Simulation summary

Crystal & Symmetry & Functional & Result & experiment \\
\hline
NiMnF8 & Imm2 & DFT-r2SCAN & magnetic moment 0.00 μB/atom & - \\
cubic perovskite SrPdH$_3$ & - & the RPA on formation and cohesion (on PBE's orbitals) & formation energy by the RPA -0.48 eV per atom; cohesive energy by the RPA 2.90 eV per atom & - \\
NH$_4$(HF)$_2$F & Imm2, #44 & derived from G0W0@HSE06 & widening of HSE06's gap by G0W0 3.46 eV & - \\
titanium fluoride (TiF$_4$) & I$\bar{4}$, #82 & DFT-r2SCAN & density 2.69 g/cm³; energy above competing phases 19 meV/atom; cohesive energy 5.24 eV/atom & TiF4 (Pnma): density 2.798 g/cm³ (293.7 K), cohesive energy 5.06 eV per atom (heats of formation) \\
Fe2NiRh4Sn & I4/mmm & DFT-r2SCAN & formation energy -0.25 eV/atom & - \\
lead osmium oxide (PbOs$_2$O$_6$) & R32, #155 & DFT-r2SCAN & largest atomic moment 0.98 μB; magnetisation 0.00 T & - \\
potassium vanadium fluoride (KVF$_3$) & P6$_3$/mmc, #194 & DFT-PBE & volume 15.8 Å³/atom & KVF3 (Pm-3m): volume 14.10 Å³/atom (diffraction) \\
thallium cadmium vanadium oxide (TlCdVO$_4$) & P6$_3$, #173 & DFT-r2SCAN & density 5.48 g/cm³; cohesive energy 4.60 eV/atom & - \\